Simulation summary

CaCo(AsO4)F (C2/c) by r2SCAN+U -> V/N 12.4 Å^3/atom
YRuGe2 (P21/m) by r2SCAN meta-GGA -> V/N 19.3 Å^3/atom
Tl2CuBr4 (P4/mmm) by r2SCAN+U+rVV10 -> V/N 33.3 Å^3/atom
Ba2HfF8 (Cm) by r2SCAN meta-GGA -> V/N 15.4 Å^3/atom
Cu2ZrTeSeS (C2/m) by r2SCAN meta-GGA -> V/N 21.2 Å^3/atom
PrMoO4 (C2/c) by r2SCAN+U -> V/N 13.5 Å^3/atom
K3ErSi3O8(OH)2 (Pnma) by r2SCAN meta-GGA -> V/N 13.6 Å^3/atom; vs observed: volume = 13.73 Å³/atom (293 K, diffraction)
Hf2MoPt (P4/mmm) by r2SCAN meta-GGA -> V/N 18.0 Å^3/atom
BaAu2AlGe (P4/nmm) by r2SCAN meta-GGA -> V/N 22.6 Å^3/atom
RaZn2Si2O7 (Cmcm) by r2SCAN meta-GGA -> V/N 14.3 Å^3/atom
In3GaSn4 (P4/mmm) by r2SCAN meta-GGA -> V/N 25.8 Å^3/atom
CsCu2VBr8 (C2/m) by r2SCAN+rVV10 -> V/N 29.6 Å^3/atom